[r2SCAN meta-GGA] Ge2Pd2U [I4/mmm], (100) face, 6.1 Å thick layer (remark: not the ground state): theoretical band gap = 0.0 eV
[vdW-DF2] Ga2O6Sr3 [I4/mmm]: electron effective mass = 0.33 m_e
[HSE12s] Cd4HgTe5 [I-4m2]: theoretical smallest direct gap = 1.202 eV [experimental value: Cd4HgTe5 (alloy, F-43m): band gap = 1.05 eV (300 K, optical transmission)]
[r2SCAN meta-GGA] Al2HfPt4Sc [P-6m2], Ti replacing Hf, substitution level 1/4: density of states within about 0.4 eV of the Fermi level = 0.477 states/eV per atom
[r2SCAN+rVV10] Ba3O9Pb2Sc [P-3m1], Cd replacing Pb, substitution level 1/4: substitution energy = 2.7 eV
[HSE06 hybrid DFT] BaPd2Ag4 [I4/mmm], (100) surface, 10.5 Å film: theoretical band gap = 0.0 eV
[DFT (PBEsol)] calcite-type iron borate, neutral native B interstitial, 40-site supercell (remark: doubtful): net spin moment of the cell = 0.394 μB, largest spin moment on one atom = 3.769 μB
[HSE06 hybrid DFT] Ti7MoC4 [R3m], neutral Ti interstitial, 24-atom cell: density of states within about 0.4 eV of the Fermi level = 0.423 states/eV per atom
[PET-OMat-S (machine-learned potential)] Cd3Mg2S5 [R3m], neutral vacant S site (site 5 of 5), 30-atom cell, μi = μi(pure element): formation energy = 3.6 eV
[DFT (PBEsol)] Ge2Sn [I-4m2], (100) face, film thickness: 6.3 Å, termination: H: ionization potential = 4.5 eV
[PBEsol+U] AuCoNa2O4 [Amm2], (010) face, 3.6 Å thick layer (remark: not the ground state): largest spin moment on one atom = 1.721 μB
[DFT (PBEsol)] Ca3LaSr2Te6 [C2/m], Ba replacing Sr, substitution level 1/6: density of states within about 0.4 eV of the Fermi level = 0.281 states/eV per atom
[HSE06 hybrid DFT] LaMo2N6Y [Pm]: electron effective mass = 0.86 m_e
[HSE06 hybrid DFT] CoNiSi [Pnma], (110) face, 5.9 Å thick layer: work function = 4.6 eV
[DFT (PBEsol)] MgRh2Ta [P4/mmm], Hf replacing Ta, substitution level 1/8: density of states within about 0.4 eV of the Fermi level = 0.763 states/eV per atom
[DFT (PBEsol)] Co2IrNi [P-6m2], (11-20) face, 6.5 Å thick layer: magnetic moment = 1.2 μB/atom
[DFT (PBEsol)] Hf2Ta2CN3 [P-3m1], (11-20) surface, 4.6 Å film: density of states within about 0.2 eV of the Fermi level = 0.685 states/eV per atom
[optB88-vdW] layered perovskite Sr2RuO4 [I4/mmm], Bi substituting for Ru, 1 in 5: density of states within about 0.4 eV of the Fermi level = 0.456 states/eV per atom
[DFT-LDA] AsTiZr [I4/mmm], (100) face, 7.5 Å thick layer: work function = 4.0 eV
[r2SCAN+SOC] Ga2InP2Sb [Imm2] (remark: doubtful: it includes the strain energy of another functional's geometry): formation energy = -0.3 eV/atom
[DFT (PBEsol)] Hf3Zr2C3N2 [P1], neutral Hf vacancy (site 3 of 3), 30-atom cell, from the pure elements: formation energy = 8.6 eV
[r2SCAN+SOC] HfInSc2 [P4/mmm], (110) face, 6.9 Å thick layer: work function = 3.8 eV
[HSE06 hybrid DFT] Ge8S3Se5 [Pm], Sb substituting for S (site 2 of 3), 1 in 6: theoretical widest gap near the Fermi level = 0.240 eV, theoretical gap between filled and empty levels = 0.000 eV
[HSE06 hybrid DFT] Cu2Si2Zr [I4/mmm], (100) face, 7.4 Å thick layer: density of states within about 0.2 eV of the Fermi level = 0.442 states/eV per atom